We ran HSE06@PBE on the (001) face of ordered Ge0.5Si0.5O2 (P21/c, No. 14) (9.4 Å thick) and found that its calculated direct gap Eg,dir is 4.489 eV. When the (11-20) face of NaSbSSe (R3m, No. 160) (8.1 Å thick) is calculated with HSE06@PBE, the E_vac − E_CBM is 2.84 eV. We ran DFT (PBE) on InGaAlP3 (P3m1) and found that its lattice constant a is 3.996 Å and its lattice parameter c is 9.821 Å. We ran r2SCAN meta-GGA on ordered Mg0.5Zn0.5O (R-3m, No. 166) and found that its calculated bandgap energy is 2.98 eV. As measured, Mg0.5Zn0.5O (alloy) has a band gap of 4.5 eV (film, metastable solid solution). We ran RPBE on the (001) face of CeTe (Fm-3m, No. 225) (6.2 Å thick) and found that its total magnetic moment per atom is 0.58 μB per atom. When ordered Sr0.375Ca0.625 (I4/mmm, No. 139) is calculated with SevenNet-l3i5 (machine-learned potential), the E_f is 0.02 eV atom⁻¹. When CuAl2O4 (Fd-3m) is calculated with DFT (PBE), the cell volume per atom is 9.7 Å3/atom. When it is measured, the volume is 9.40 Å³/atom (diffraction). When the (110) surface of fluorite-type CoSi2 (Fm-3m) (9.4 Å film) is calculated with DFT (PBEsol), the average DOS within approximately ±0.2 eV of the Fermi level is 0.558 states/eV per atom. We ran DFT-LDA on a sheet of orthorhombic GeSe (thickness of 2 layers) and found that its conduction-band effective mass is 0.16 mₑ. When aluminum on the zinc site (Al(Zn)) in ZnO (F-43m, No. 216) (on 1 of 16 sublattice sites) is calculated with PET-OMat-S (machine-learned potential), the substitution energy is -2.79 eV. We ran PET-OMat-S (machine-learned potential) on a neutral aluminum monovacancy (V(Al)) in ordered In1.5Al0.5O3 (R3, No. 146) (vs. pure elements, 40 atoms/cell) and found that its defect formation enthalpy ΔHf is 11.94 eV. When the (11-20) face of BiNbLi2O6 (R-3, No. 148) (10.4 Å thick) is calculated with DFT (PBEsol), the mean NN distance is 1.945 Å, the vertical distance between the film's topmost and bottommost nuclei is 9.714 Å and the shortest interatomic distance is 1.767 Å. We ran DFT (PBE) on manganese on the copper site (Mn(Cu)) in NiCu3 (Pm-3m, No. 221) (16.7% Mn substitution) and found that its average DOS within approximately ±0.4 eV of the Fermi level is 0.394 states/eV per atom, its spin polarization around the Fermi energy is -4.51 %, its net magnetic moment of the simulation cell (spin only) is 4.477 μB and its largest local spin magnetic moment μ_spin is 3.396 μB. When the (010) face of InSb (Pmmn, No. 59) (9.0 Å thick) is calculated with DFT (PBE), the WF is 4.37 eV. Experiment gives InSb (zinc blende, F-43m) a work function of 4.77 eV. When the (001) face of bcc Fe (4.3 Å thick) is calculated with DFT (PBEsol), the mean NN distance is 2.413 Å, the vertical distance between the film's topmost and bottommost nuclei is 2.772 Å and the shortest interatomic distance is 2.413 Å. We ran HSE06@PBE on the (0001) face of quartz (SiO2) (P3221, No. 154) (5.5 Å thick) and found that its E_vac − E_CBM is 4.33 eV. Experimentally, SiO2 (amorphous) has an electron affinity of 0.9 eV (300 K, approximate). When O1-CoO2 (P-3m1, No. 164) is calculated with rev-vdW-DF2, the cell volume per atom is 9.5 Å3/atom. Measurements on CoO2 (Cm) find a volume of 10.12 Å³/atom (diffraction). When the (100) face of Zr4CAs4 (I4/mmm, No. 139) (7.0 Å thick) is calculated with DFT (PBE), the WF is 4.23 eV. We ran DFT (PBEsol) on a neutral molybdenum monovacancy (V(Mo)) in MoNbTi2N4 (P-3m1, No. 164) (vs. pure elements, 32 atoms/cell) and found that its defect formation enthalpy ΔHf is 3.06 eV. When Sn2TiHfS8 (C2/m, No. 12) is calculated with DFT-LDA (remark: doubtful: it includes the strain energy of another functional's geometry), the ΔH_mix relative to TiSnS4 (Imma) and HfSnS4 (Imma) is 2.919 meV atom⁻¹. When a neutral molybdenum monovacancy (V(Mo)) (site 2 of 2) in Mo2AlW3N6 (Cm, No. 8) (calculated in a cell of 36 atoms) is calculated with DFT (PBE), the mean radial displacement of the defect's first coordination shell (positive outward) is -0.012 Å and the largest displacement of a host atom is 0.179 Å. When the (11-20) face of WC-type WN (5.7 Å thick) is calculated with DFT (PBE), the WF is 4.47 eV. Measurements on WN (phase not stated) find a work function of 5 eV (capacitor top electrode material). When Ga3Fe (P42/mnm, No. 136) is calculated with DFT-LDA, the calculated bandgap energy is 0.39 eV. When As substituting for Sb (next to 6 Cr) in Cr3NiSb4 (P-3m1) (6.25% As) is calculated with DFT (PBEsol), the average DOS within approximately ±0.4 eV of the Fermi level is 0.692 states/eV per atom, the spin polarization around the Fermi energy is -0.88 %, the net magnetic moment of the simulation cell (spin only) is 32.1 μB and the largest local spin magnetic moment μ_spin is 2.716 μB. We ran DFT (PBEsol) on ordered ZnSe0.5Te0.5 (P3m1, No. 156) (remark: without LO-TO splitting) and found that its highest-frequency Γ mode without LO–TO splitting is 213 cm⁻¹. When the (11-20) face of wurtzite InN (P63mc, No. 186) (7.1 Å thick) is calculated with DFT (PBE), the surface energy σ is 1.25 J/m2. When NbK3Se4 (R3c, No. 161) is calculated with r2SCAN meta-GGA, the conduction-band effective mass is 1.10 mₑ. We ran DFT-LDA on the (100) face of AlGa2NAs2 (I-4m2, No. 119) (3.7 Å thick) (remark: doubtful: it includes the strain energy of another functional's geometry) and found that its surface energy σ is 0.73 J/m2. We ran rev-vdW-DF2 on the (110) face of NbC (F-43m, No. 216) (3.4 Å thick) (remark: doubtful: it includes the strain energy of another functional's geometry) and found that its surface energy σ is 2.32 J/m2. When NbC (Fm-3m) is measured, the mean surface energy is 2.35 J/m². We ran rev-vdW-DF2 on neutral antisite niobium on the molybdenum sublattice (Nb(Mo)) (next to 3 S and 3 Se) in Mo3NbS4Se4 (Pm, No. 6) (calculated in a cell of 24 atoms) and found that its average DOS within approximately ±0.4 eV of the Fermi level is 0.376 states/eV per atom. We ran r2SCAN meta-GGA on ordered Sc0.75In0.25N (Pm-3m, No. 221) and found that its isotropic shear modulus μ (Hill approximation) is 144.4 GPa, its VRH Young's modulus is 351.1 GPa, its ΔH_mix relative to ScN (Fm-3m) and InN (Fm-3m) is 47.09 meV atom⁻¹, its Poisson's ratio (Voigt–Reuss–Hill average) is 0.215, its polycrystalline P-wave velocity is 8.576 km s⁻¹ and its transverse elastic wave velocity in the polycrystal is 5.165 km s⁻¹. We ran optB88-vdW on a sheet of β-V2O5 (P21/m) (1 layer) and found that its ionisation energy is 9.12 eV.